Calculated properties

Crystal, Space group, System, Theory, Remark, Result, measured
Hg4Zn2S3Te3, P3m1, -, DFT-PBEsol, doubtful, lattice constant c 20.94 Å, -
PdSBr, C2/m, -, vdW-DF-cx, doubtful, hole mass (harmonic mean over directions) 1.381 m_e, -
Pb4Cd2Se3Te3, Cm, -, DFT-HSE06, -, volume 30 Å³/atom, -
In4GaAsSb4, Imm2, -, SOGGA, -, energy of formation 0.0 eV/atom, -
Mn3Fe2Co3, Pmm2, -, DFT-PBEsol, doubtful, volume 10 Å³/atom, -
Zn2VSe4, I-4, -1.2% biaxial strain in the (001) plane, DFT-PBEsol, -, calculated band gap 0.0 eV, -
L12 TiPt3, -, -3% uniaxial strain parallel to [110], vdW-DF3-opt2, doubtful, density of states within about 0.2 eV of the Fermi level 0.480 states/eV per atom, -
CoPt4, I4/mmm, spins antiparallel between neighbouring (001) planes, LDA+SOC, -, net moment 0.0 μB/atom, -
Ti2Rh2CoCuAl2, P-4m2, -, PET-OMat-S (machine-learned potential), -, volume 14 Å³/atom, -
TaGa2O4, Imma, -, CHGNet 0.3.0 (machine-learned potential), doubtful: it relaxed to a cell whose proportions differ from the given one's by over 8%, lowest optical phonon at the zone centre (negative if imaginary) -216.2 cm⁻¹, -
Zr2AuAl3, R-3m, -, PET-OMat-S (machine-learned potential), without LO-TO splitting, top optical phonon 449 cm-1, -
ordered Cd0.25Zn0.75O, P-4m2, -, PBE0, -, calculated smallest direct gap 2.490 eV; median energy of the optical transitions 9.520 eV, "Cd0.25Zn0.75O (alloy, P63mc): band gap = 2.46 eV (film, near-band-edge luminescence)"
V2NiRh, Cmcm, -, DFT-r2SCAN, -, volume 13 Å³/atom, -
Y5NiSe4, I4/m, -, DFT-r2SCAN, -, lattice constant a 9.075 Å; lattice constant c 5.793 Å; density 5.702 g/cm³; mean distance to the nearest neighbour 2.766 Å; shortest distance from Y to its first shell of neighbours 2.658 Å; longest distance from Y to its first shell of neighbours 2.998 Å, -
Ca2BiSbO6, R-3, -, MACE-MPA-0 (machine-learned potential), -, lowest optical phonon at the zone centre (negative if imaginary) 114.0 cm⁻¹, -
Pd3Cd7, Im-3m, -, DFT-HSE06, doubtful: it includes the strain energy of another functional's geometry, energy of formation -0.3 eV/atom, -